DFT results

Formula, Symmetry, System, Theory, Remark, Result, measured
Fe5Pt2PdNi2, P4/mmm, -2.4% biaxial strain in the (100) plane, GGA-PBEsol, doubtful, ΔE vs. the undeformed cell 20.42 meV atom⁻¹, -
C₁₂H₈N₂Te₄, P-1, (001)-plane biaxial strain: +2%, r2SCAN+rVV10, -, "density of electronic states g(E) within roughly 0.4 eV on either side of the Fermi level 0.084 states/eV per atom; ΔE vs. the undeformed cell 0.581 meV atom⁻¹; average in-plane normal stress (+ tensile, − compressive) 0.399 GPa", -
Au₂CuGa, P4/mmm, -, GGA-PBEsol, -, density of electronic states g(E) within roughly 0.2 eV on either side of the Fermi level 0.287 states/eV per atom; mean carrier speed at the Fermi energy 10.71 10⁵ m/s; GH 22.56 GPa; VRH Young's modulus 64.46 GPa; C11 200.8 GPa; C12 104.5 GPa, -
MgCdS2, P4/mmm, at 12 GPa, LDA, -, calculated Eg 0.0 eV, -
post-perovskite iron(III) oxide, Cmcm, (010)-plane biaxial strain: +1.2%, GGA-PBEsol, -, magnetic moment 1.2 μB/atom, "unstrained Fe2O3 (γ (maghemite), cubic): saturation moment per atom = 0.48 μB"
zinc blende indium antimonide, -, -, GGA-PBEsol, -, calculated Vickers hardness (empirical relation) 3.208 GPa; polycrystalline longitudinal sound velocity 3.553 km s⁻¹; polycrystalline transverse sound velocity 1.926 km s⁻¹; Debye temperature from elastic wave velocities 196.9 K, "Knoop hardness = 2.16 GPa, longitudinal speed of sound = 3.59 km/s (293 K), transverse speed of sound = 1.91 km/s (293 K), Debye temperature = 207 K"
Cs₂ThBr₆, Fm-3m, -, GGA-PBEsol, -, average volume per atom 38 Å³ per atom, -
Ag₄CuAl₃, P2/m, -, GGA-PBEsol, without LO-TO splitting, maximum zone-center phonon frequency (no LO-TO splitting) 281 1/cm, -
Zn₄O₃Se, I-42m, -, MACE-MPA-0 (machine-learned potential), -, GH 35.67 GPa; VRH Young's modulus 95.93 GPa; C11 132.2 GPa; C12 91.03 GPa; C13 88.68 GPa; C33 125.6 GPa, -
Heusler Co₂FeSi, -, -, BEEF-vdW, -, formation energy -0.4 eV/atom, "formation enthalpy = -0.398 eV/atom (powder, 298 K, high-temperature direct synthesis calorimetry)"
HfTi₂SnS₈, P3m1, pressurized to 3 GPa, rVV10, -, average volume per atom 20 Å³ per atom, -
K₂AgAuTe₂, C2/m, -, LDA, -, formation energy -0.5 eV/atom, -
TiNbRu₃Al₃, Pmm2, -, PET-MAD-S 1.6 (machine-learned potential), without LO-TO splitting, maximum zone-center phonon frequency (no LO-TO splitting) 410 1/cm, -
tungsten tetraboride (WB₄), Immm, -, HISS+SOC, -, density of electronic states g(E) within roughly 0.2 eV on either side of the Fermi level 0.056 states/eV per atom, -
Cd3Zn3S2Se4, Cm, -, HSEsol, -, calculated Eg 1.9 eV, -
RuSi₂, Fm-3m, -, rSCAN, -, density of electronic states g(E) within roughly 0.2 eV on either side of the Fermi level 0.701 states/eV per atom; mean carrier speed at the Fermi energy 6.056 10⁵ m/s, -
FeNi₈Cu₂, C2/m, -, MACE-MPA-0 (machine-learned potential), -, GH 81.61 GPa; VRH Young's modulus 212.9 GPa; νH 0.304; polycrystalline longitudinal sound velocity 5.743 km s⁻¹; polycrystalline transverse sound velocity 3.046 km s⁻¹; Debye temperature from elastic wave velocities 453.0 K, -
LaY₃As₄, Cmmm, -, TM, doubtful: it includes the strain energy of another functional's geometry, formation energy -1.6 eV/atom, -
carbon diselenide (CSe₂), P4₂/mnm, "p = 2 GPa, P41212 before relaxation", SOGGA11-X, -, calculated Eg 3.8 eV, -
ZrGa2-type TiAl₂, -, -, HSE, -, calculated Eg 0.0 eV, -
RbRuS₂, C2/c, pressurized to 3 GPa, GGA-PBEsol, "doubtful: the average over energy may be far from the value at the Fermi level itself, and can even change the other way", density of electronic states g(E) within roughly 0.2 eV on either side of the Fermi level 0.553 states/eV per atom, -
TiFe₅B₂, Immm, using the HfFe₅B₂ cell parameters, r²SCAN, doubtful, average nearest-neighbor distance ⟨dNN⟩ 2.208 Å; mean bond length between the Ti site and its 20 nearest neighbours 2.948 Å, -
SiTe3, P4/mmm, -, revTPSS, doubtful, density of electronic states g(E) within roughly 0.2 eV on either side of the Fermi level 0.466 states/eV per atom; mean carrier speed at the Fermi energy 9.777 10⁵ m/s, -
TiNb₃S₈, P-3m1, -, LDA, -, average volume per atom 18 Å³ per atom, -
BaAg2, P6/mmm, -, MS2, -, density of electronic states g(E) within roughly 0.2 eV on either side of the Fermi level 0.424 states/eV per atom; mean carrier speed at the Fermi energy 5.771 10⁵ m/s, -
PdSiS, Pca21, -, GGA-PBEsol, without LO-TO splitting, maximum zone-center phonon frequency (no LO-TO splitting) 437 1/cm, -
niobium tetrafluoride (NbF₄), I4/mmm, -, HSE, -, calculated Eg 0.0 eV, -
ordered LiSn₀.₅Ge₀.₅S₂, Cm, -, SevenNet-0 (machine-learned potential), doubtful: it relaxed to a cell whose proportions differ from the given one's by over 8%, average volume per atom 22 Å³ per atom, -
coesite (silica), -, (100)-plane biaxial strain: +2%, r²SCAN, -, lowest photon energy hν with α ≥ 10 μm⁻¹ 8.272 eV; reflectance R at λ = 589 nm 5.021 %; RI at 589 nm 1.578; Im(ñ) at 589 nm 0.000; RI at 193 nm 1.723; Im(ñ) at 193 nm 0.000, "unstrained SiO2 (coesite, monoclinic, C2/c): refractive index = 1.599 (at 589 nm)"
C21H12OS2, P2/c, -, HSE06+D3(BJ), -, calculated minimum direct band gap 1.701 eV, -
β-RbCuC₂, -, -, SOGGA11, doubtful: it relaxed to a cell whose proportions differ from the given one's by over 8%, average volume per atom 31 Å³ per atom, volume = 24.47 Å³/atom (diffraction)
CuTlSeS, P-4, -, PET-MAD-S 1.6 (machine-learned potential), -, C44 32.13 GPa; νH 0.349; polycrystalline longitudinal sound velocity 3.680 km s⁻¹; polycrystalline transverse sound velocity 1.773 km s⁻¹; Debye temperature from elastic wave velocities 206.2 K, -